Calculated properties

W2S3Se (space group Pmm2) | r²SCAN+D3(BJ) | calculated width of the largest electronic gap close to EF 1.044 eV | calculated electronic gap between occupied and empty levels 1.044 eV
4H-PbI2 (space group P63mc) | PBE+D3 | calculated width of the largest electronic gap close to EF 2.318 eV | calculated electronic gap between occupied and empty levels 2.318 eV; vs experiment: PbI2 (P63mc): optical gap = 2.55 eV (nanostructure, 4 nm, 4 K, exciton photoluminescence peak wavelength)
NbTaLi2O6 (space group R3), neutral interstitial fluorine, 40-atom cell | DFT-PBE | calculated width of the largest electronic gap close to EF 3.697 eV | calculated electronic gap between occupied and empty levels 0.000 eV
GeSi2O6 (space group C2), nitrogen on the oxygen site (site 2 of 3), 16.7% N | HSE06@PBE | calculated width of the largest electronic gap close to EF 2.784 eV | calculated electronic gap between occupied and empty levels 2.779 eV | total spin moment ms of the cell 1 μB | maximum site-projected spin moment 0.296 μB